Calculated properties

Compound & Space group & System & Method & Remark & ω$_{max}$(Γ) [1/cm] & expt. \\
\hline
trigonal Eu$_3$STe$_2$ & P-3m1, #164 & - & DFT (PBE) & without LO-TO splitting & 189 & - \\
15R-ZnS & - & - & DFT (PBE) & without LO-TO splitting & 325 & ZnS (F-43m): highest zone-centre phonon 277 cm⁻¹ (Raman scattering at room temperature) \\
tetragonal AlTaO$_4$ & I-4m2, #119 & -1% biaxial strain in the (001) plane & DFT (PBE) & without LO-TO splitting & 739 & - \\
wurtzite AlN & P6$_3$mc, #186 & +0.75% biaxial strain in the (0001) plane & DFT (PBEsol) & without LO-TO splitting & 709 & AlN (F-43m): highest zone-centre phonon 646 cm⁻¹ (film, infrared spectroscopic ellipsometry) \\
tetragonal Ga$_2$AlN$_3$ & I-4m2, #119 & - & DFT (PBEsol) & without LO-TO splitting & 733 & - \\
cubic Laves phase SrPd$_2$ & Fd-3m, #227 & - & DFT (PBEsol) & without LO-TO splitting & 221 & - \\
CsPbCl$_2$Br perovskite & P4/mmm, #123 & -2% uniaxial strain along [100] & SevenNet-l3i5 (machine-learned potential) & without LO-TO splitting & 131 & - \\
ScIn2GaO6 & R3 & - & SevenNet-l3i5 (machine-learned potential) & without LO-TO splitting & 598 & - \\